DFT results

Formula & Symmetry & System & experiment & Method & Result \\
\hline
N3 Nb2 V1 & P$\bar{6}$2m & - & - & r²SCAN & cell length a 4.999 angstrom; c 2.807 angstrom; crystallographic density D$_x$ 7.620 g/cm^3; mean NN distance 2.161 angstrom; mean bond length at the V site for 6-fold coordination 2.142 angstrom \\
6H-zinc monosulfide & - & - & a = 3.82, c = 18.72 Å (6H) & GGA-PBEsol & cell length a 3.790 angstrom; c 18.59 angstrom \\
ordered Sn$_{0.25}$Ge$_{0.25}$Si$_{0.5}$O$_2$ & Pm & Bi on the Sn site (Bi$_{\mathrm{Sn}}$), 1-in-4 replacement & - & GGA-PBEsol & cell length a 4.376 angstrom; lattice parameter b 2.882 angstrom; c 8.987 angstrom; mean dopant–neighbour distance over the 6 closest atoms 2.146 angstrom; relative change in mean atomic volume 1.794 % \\
gamma′-Ni$_3$Ga & - & - & a = 3.576 Å & GGA-PBE & cell length a 3.585 angstrom; crystallographic density D$_x$ 8.860 g/cm^3; mean NN distance 2.535 angstrom; shortest interatomic contact 2.535 angstrom \\
ferroelectric LiNbO3 & R3c & - & a = 5.148, c = 13.863 Å (hexagonal axes), density = 4.63 g/cm³ (single crystal) & GGA-PBE & cell length a 5.190 angstrom; c 14.02 angstrom; crystallographic density D$_x$ 4.506 g/cm^3; mean NN distance 1.924 angstrom; shortest interatomic contact 1.884 angstrom \\
Al3 As1 N1 P1 & P3m1 & Ge on the As site (Ge$_{\mathrm{As}}$), 11.1% Ge doping & - & r²SCAN & cell length a 3.648 angstrom; c 9.127 angstrom; mean dopant–neighbour distance over the 4 closest atoms 2.378 angstrom; relative change in mean atomic volume -0.162 % \\
titanium orthosilicate & Pnc2 & Zr on the Ti site (Zr$_{\mathrm{Ti}}$), 1-in-4 replacement & - & GGA-PBE & cell length a 4.797 angstrom; lattice parameter b 4.483 angstrom; c 5.231 angstrom; mean dopant–neighbour distance over the 6 closest atoms 2.091 angstrom; relative change in mean atomic volume 2.715 % \\
CrGeTe2 & Pnnm & - & - & GGA-PBE & cell length a 6.799 angstrom; lattice parameter b 7.314 angstrom; c 4.098 angstrom; crystallographic density D$_x$ 6.190 g/cm^3; mean NN distance 2.873 angstrom; shortest interatomic contact 2.855 angstrom \\
Ir1 O4 Ti1 & P$\bar{4}$2$_1$m & In on the Ti site (In$_{\mathrm{Ti}}$), 1-in-4 replacement & - & GGA-PBEsol & cell length a 4.610 angstrom; c 6.119 angstrom; mean dopant–neighbour distance over the 6 closest atoms 2.120 angstrom; relative change in mean atomic volume 2.763 % \\
Ge1 Sb2 Se4 & R3m & I on the Se site (I$_{\mathrm{Se}}$) (next to 6 Sb), 25% I doping & - & rev-vdW-DF2 & cell length a 3.909 angstrom; c 43.57 angstrom; mean dopant–neighbour distance over the 6 closest atoms 3.422 angstrom; relative change in mean atomic volume 5.641 % \\
ordered ZrS$_{1.5}$Te$_{0.5}$ & P3m1 & Cl on the S site (Cl$_{\mathrm{S}}$) (site 1 of 3), biaxially strained by +3% in the ordered crystal's own (0001) plane, 1 out of 12 & - & PBE+D3(BJ) & cell length a 3.702 angstrom; c 12.32 angstrom; mean dopant–neighbour distance over the 3 closest atoms 2.802 angstrom; relative change in mean atomic volume 1.716 % \\
Ni3TeO6 & R3 & - & a = 5.106, c = 13.762 Å (295 K, X-ray powder diffraction) & GGA-PBEsol & cell length a 5.068 angstrom; c 13.75 angstrom \\
ordered Sc$_{0.5}$In$_{0.5}$N & Cmmm & - & - & GGA-PBE & cell length a 4.637 angstrom; lattice parameter b 13.76 angstrom; c 4.613 angstrom; crystallographic density D$_x$ 6.356 g/cm^3; mean NN distance 2.259 angstrom; shortest interatomic contact 2.224 angstrom \\
In2 Pd8 Se1 & P4/mmm & Sn on the In site (Sn$_{\mathrm{In}}$), 12.5% Sn doping & - & DFT-LDA & cell length a 3.967 angstrom; c 10.86 angstrom; mean dopant–neighbour distance over the 12 closest atoms 2.786 angstrom; relative change in mean atomic volume 0.082 % \\
Hf1 N4 Si2 & Cc & - & - & GGA-PBE & cell length a 6.260 angstrom; lattice parameter b 9.674 angstrom; c 5.719 angstrom \\
Br2 Ca2 Cu1 O2 & - & Te on the Br site (Te$_{\mathrm{Br}}$) in a sheet, 1-in-8 replacement & - & GGA-PBEsol & cell length a 3.833 angstrom; geometric thickness (center to center of the outermost atoms) 5.957 angstrom; mean dopant–neighbour distance over the 5 closest atoms 3.037 angstrom; change in the in-plane area per atom 0.825 % \\
Si2CGe & P-4m2 & - & - & GGA-PBEsol & cell length a 3.417 angstrom; c 5.103 angstrom \\
Al1 In1 Se3 & R3c & - & - & GGA-PBE & cell length a 6.737 angstrom; c 18.03 angstrom \\
Cr1 K1 P2 S7 & C2 & As on the S site (As$_{\mathrm{S}}$) (site 4 of 4), 7.14% As doping & - & GGA-PBE & cell length a 8.679 angstrom; lattice parameter b 9.792 angstrom; c 6.613 angstrom; mean distance between the dopant and the closest atom 2.289 angstrom; relative change in mean atomic volume 0.601 % \\
fluorite-type AuIn$_2$ & - & - & a = 6.515 Å (fluorite type) & GGA-PBEsol & cell length a 6.524 angstrom \\
Cu2 La1 Si2 & I4/mmm & - & a = 4.152, c = 9.932 Å (ThCr2Si2 type, powder, 300 K, X-ray diffraction) & GGA-PBE & cell length a 4.164 angstrom; c 9.934 angstrom \\
ordered LiBa$_{0.5}$Sr$_{0.5}$F$_3$ & P4/mmm & Cd on the Li site (Cd$_{\mathrm{Li}}$), 12.5% Cd doping & - & GGA-PBEsol & cell length a 3.955 angstrom; c 8.078 angstrom; mean dopant–neighbour distance over the 6 closest atoms 2.255 angstrom; relative change in mean atomic volume 6.978 % \\
ZrTi2N3 & P-3m1 & Hf substituting for Zr, 1 in 4 & - & GGA-PBEsol & cell length a 3.063 angstrom; c 7.469 angstrom; mean dopant–neighbour distance over the 6 closest atoms 2.208 angstrom; relative change in mean atomic volume -0.299 % \\
HfTiSi2 & P21/m & Zr substituting for Hf, under +3% of biaxial strain in the (100) plane (on the ordered crystal's own axes), 12.5% Zr & - & GGA-PBE & cell length a 5.064 angstrom; lattice parameter b 3.830 angstrom; c 6.963 angstrom; mean dopant–neighbour distance over the 7 closest atoms 2.760 angstrom; relative change in mean atomic volume 0.153 % \\